| crystal | space group | case | expt. | theory | remark | result |
|---|---|---|---|---|---|---|
| C23H11F5Se2S2 | P-1, #2 | - | - | HSE06+D3(BJ) | without LO-TO splitting | highest zone-center phonon frequency 3287 cm⁻¹ |
| Li2N2C2SO | Pm | - | - | SevenNet-l3i5+D3(BJ) (machine-learned potential) | without LO-TO splitting | highest zone-center phonon frequency 2235 cm⁻¹ |
| B2SnTe4 | I422, #97 | - | - | DFT-PBEsol | - | formation energy 0.2 eV per atom |
| Co8Ga | I4/mmm, #139 | - | - | DFT (r2SCAN) | - | formation energy -0.1 eV per atom |
| CdAl2O4 | Imma | - | - | DFT (r2SCAN) | - | volume 11 Å³ per atom |
| CrSb2Ti6 | Amm2, #38 | -1% [001] uniaxial strain | - | OFR2 | - | density of states within about 0.2 eV of the Fermi level 1.009 states/eV per atom |
| B4Ni | R-3m, #166 | (0001) biaxial strain, ε = +1.6% | - | hybrid DFT (HSE06) | - | volume 7 Å³ per atom |
| Co3Pd5Ti | Imm2, #44 | - | - | DFT (r2SCAN) | - | density of states within about 0.2 eV of the Fermi level 0.590 states/eV per atom; spin polarisation near the Fermi level -42.87 %; largest spin moment on one atom 2.130 μB |
| ordered TaTe1.25S0.75 | Cm, #8 | - | - | optB88-vdW | - | density of states within about 0.4 eV of the Fermi level 0.644 states/eV per atom |
| ordered MoOI0.5Cl3.5 | P1, #1 | under biaxial strain of +1.5% in the (100) plane, other dimensions fixed | - | rev-vdW-DF2 | - | mean electron effective mass 1.38 electron masses |
| ordered RbZn1.5Cd2.5PAs2 | Fmm2, #42 | - | - | DFT (r2SCAN) | - | volume 25 Å³ per atom |
| Co5Ru4 | I4/mmm, #139 | - | - | PET-OMat-S (machine-learned potential) | - | bulk modulus 179 GPa |
| Pb2ZnWO6 | I4/m | at 12 GPa | - | DFT (r2SCAN) | - | volume 12 Å³ per atom |
| BaMgZn2 | R3m, #160 | - | - | PET-OMat-S (machine-learned potential) | - | formation energy -0.1 eV per atom |
| Hg2Pb4SeTe5 | P3m1 | - | - | BEEF-vdW | - | formation energy -0.2 eV per atom |
| Ag5Pd4 | C2/m, #12 | (001) biaxial strain, ε = +0.75% | - | EAM (force field) | - | volume 16 Å³ per atom |
| Ni5RuSi6 | Pmm2, #25 | - | - | HSE12s+SOC | - | computed band gap 0.0 eV |
| Cl2Po | P4/mmm, #123 | initial symmetry P4/mmm | - | hybrid DFT (HSE06) | - | density of states within about 0.2 eV of the Fermi level 0.433 states/eV per atom; mean Fermi velocity 8.588 10⁵ m/s |
| BaCa5ZrO8 | Immm | - | - | rigid-ion Morse (force field) | without LO-TO splitting | highest zone-center phonon frequency 718 cm⁻¹ |
| CuAl2-type FeGe2 | - | shear strain of +1.5% between the [110] and [001] directions | - | PBEsol+DMFT | - | largest lasting moment of a d shell in the paramagnet 0.790 μB; largest instantaneous moment of a d shell 1.828 μB; mass enhancement of the quasiparticles 2.245 |
| Mg2O6SnZr | R3, #146 | - | - | DFT (r2SCAN) | - | bulk modulus 172 GPa |
| ordered Hg0.5Zn0.5Se0.5Te0.5 | Pmn2_1, #31 | +0.5% [100] uniaxial strain | - | hybrid DFT (HSE06) | - | computed band gap 0.5 eV |
| beta1-F6K2U | - | - | - | PBEsol+U | - | largest spin moment on one atom 2.008 μB |
| Si2CN4 | Aea2 | - | - | DFT-PBEsol | - | volume 13 Å³ per atom |
| Pd2Pt7 | P-62m, #189 | - | - | MGGAC | - | density of states within about 0.2 eV of the Fermi level 1.665 states/eV per atom |
| Cr5V3 | Im-3m, #229 | - | - | DFT (LDA) | - | density of states within about 0.2 eV of the Fermi level 0.600 states/eV per atom |
| C3H6N8O6 | P-1, #2 | pressure: 2 GPa | C3H6N8O6 (P-1) at ambient pressure: volume 10.13 Å³/atom (298 K, diffraction) | rVV10 | doubtful: the cell isn't fully relaxed | volume 9 Å³ per atom |
| FeHf3Rh2 | P4/mmm, #123 | - | - | optB86b-vdW | - | net magnetic moment 0.0 μB per atom |
| Ag2Li2S4Ti | Cm, #8 | - | - | PET-OMat-S (machine-learned potential) | - | shear modulus (Hill average) 14.77 GPa; Young's modulus (Hill average) 38.45 GPa; highest zone-centre vibration of the computed cell 457.0 cm⁻¹; energy relative to the I-42m order -17.38 meV/atom; Poisson's ratio (Hill average) 0.302; longitudinal speed of sound in a polycrystal 3.869 km/s |
| WSbBi | I4/mmm | - | - | r²SCAN+rVV10 | - | volume 26 Å³ per atom |
| CrPRu | Pnma, #62 | pressure: 7.5 GPa | - | DFT-PBEsol | doubtful: the smearing may have much effect on the result | reflectance at 589 nm 60.62 %; refractive index at 589 nm 4.073; extinction coefficient at 589 nm 3.954 |
| Ti4IrNi3 | R-3m | +1.6% biaxial strain in the (0001) plane | - | WC | - | density of states within about 0.2 eV of the Fermi level 1.300 states/eV per atom |